First-principles data

zinc-blende SiGe (space group F-43m); DFT (PBEsol); volume 21 Å3/atom
orthorhombic Al3CuRu2 (space group Cmmm, no. 65); hybrid DFT (HSE06); volume 13 Å3/atom
CsRbCa2Sb2 (space group P4mm); PET-MAD-S 1.6 (machine-learned potential); volume 42 Å3/atom
tetragonal Cd5S3Te2 (space group I-4m2, no. 119); DFT (r2SCAN); volume 29 Å3/atom
LaAgCdSb2 (space group P3m1), at 3 GPa; DFT (PBEsol); volume 26 Å3/atom
MgSe2 (space group R-3m), +1.2% biaxial strain in the (0001) plane; hybrid DFT (HSE06); volume 25 Å3/atom
tetragonal AgBSe2 (space group I-42d, no. 122); DFT (PBEsol); volume 19 Å3/atom
tetragonal InAu3Zr4 (space group P4/mmm, no. 123); hybrid DFT (HSE06); volume 20 Å3/atom
tetragonal Ti2Hf2O (space group P4/mmm, no. 123), -1% [110] uniaxial strain; DFT (PBEsol); volume 16 Å3/atom
cubic BiK2Rb (space group Fm-3m, no. 225); r2SCAN+D3(BJ); volume 39 Å3/atom
Cs2MnCl5Br (space group I4mm); r2SCAN+rVV10; volume 29 Å3/atom
triclinic Hg3CdMgO5 (space group P1, no. 1); DFT (r2SCAN); volume 16 Å3/atom
cubic Li4HF3 (space group Pm-3m, no. 221); r2SCAN+D4; volume 8 Å3/atom
cubic RuHf3CN3 (space group Pm-3m, no. 221); DFT (r2SCAN); volume 11 Å3/atom
monoclinic InGaP2 (space group C2/m, no. 12); DFT (r2SCAN); volume 23 Å3/atom
HfSeS4 (space group P-1); r2SCAN+D3(BJ); volume 22 Å3/atom
PdAl6Ge2 (space group P-62m); DFT (PBEsol); volume 17 Å3/atom
tetragonal Mo5Lu (space group P4/mmm, no. 123); TM; volume 17 Å3/atom
hexagonal AlTa3C2 (space group P63/mmc, no. 194), +1.5% [0001] uniaxial strain; DFT (r2SCAN); volume 13 Å3/atom; vs experiment: unstrained AlTa3C2 (P63/mmc): volume = 13.32 Å³/atom (293 K, diffraction)
Cu2YBiO6 (space group R3); PET-OMat-S (machine-learned potential); volume 12 Å3/atom
tetragonal HfTiGe (space group P4/nmm, no. 129); DFT (r2SCAN); volume 18 Å3/atom
orthorhombic Ga2In2N3As (space group Pmm2, no. 25); BEEF-vdW; volume 17 Å3/atom
Ti6MoSn (space group Pm-3); DFT (r2SCAN); volume 17 Å3/atom
monoclinic Nb2CdO6 (space group C2/m, no. 12); hybrid DFT (HSE06); volume 13 Å3/atom